Computed values

When ScGaAl2N4 (space group Pmm2, no. 25) (+2% (001) biaxial strain) is calculated with HSE06 hybrid DFT, the theoretical Eg is 3.8 eV. When Li3BrICl (space group Cc) (-1.5% biaxial strain in the (100) plane) is calculated with evGW@r²SCAN, the theoretical Eg is 7.6 eV. When RbGaH4 (space group F-43m, no. 216) (+1% equibiaxial strain in (111), other strain components zero) is calculated with DFT-LDA, the theoretical Eg is 4.5 eV. We ran HSE06 hybrid DFT on Pb3GeO4 (space group I4mm) and found that its theoretical Eg is 2.1 eV. We ran HSE12s on Li2InScSe3S (space group P1) and found that its theoretical Eg is 3.3 eV. When gamma-TaNO (uniaxial strain ∥ [001]: -1.5%) is calculated with DFT (PBEsol), the theoretical Eg is 2.2 eV. Experiment gives unstrained TaNO (C2/m) a band gap of 2.03 eV (powder, optical). We ran DFT (PBEsol) on lithium orthotantalate (Li3TaO4) (space group C2/m, no. 12) (-3% equibiaxial strain in (001), other strain components zero) and found that its theoretical Eg is 2.2 eV. As measured, unstrained Li3TaO4 (alloy, Fm-3m) has a band gap of 4.65 eV. We ran r²SCAN+D3(BJ) on BiInO3 (space group R-3) and found that its theoretical Eg is 2.1 eV. When ZnMoN2 (space group P63/mmc, no. 194) (-0.75% (10-10) biaxial strain) is calculated with TM, the theoretical Eg is 0.4 eV. We ran optB88-vdW on ZrTa3Al2 (space group Fmm2) (on the lattice of ZrTa3Ga2) and found that its theoretical Eg is 0.0 eV. We ran r²SCAN+D3(BJ)-ATM on Rb2AgRhH6 (space group P-3m1, no. 164) (-4.5% equibiaxial strain in (0001), other strain components zero) and found that its theoretical Eg is 2.7 eV. We ran optB88-vdW on TiZn (space group Cmmm, no. 65) and found that its theoretical Eg is 0.0 eV. When Ba2Pd3 (space group Immm) (on the lattice of Sr2Pd3) is calculated with BEEF-vdW, the theoretical Eg is 0.0 eV. We ran BLYP+D3(BJ) on KNaCaSn (space group F-43m, no. 216) and found that its theoretical Eg is 0.8 eV. We ran LAK on ScNb2Al (space group P4/mmm, no. 123) and found that its theoretical Eg is 0.0 eV. We ran HISS on table salt (NaCl) (space group P63/mmc, no. 194) and found that its theoretical Eg is 6.8 eV. Experiment gives NaCl (Fm-3m) a band gap of 8.97 eV.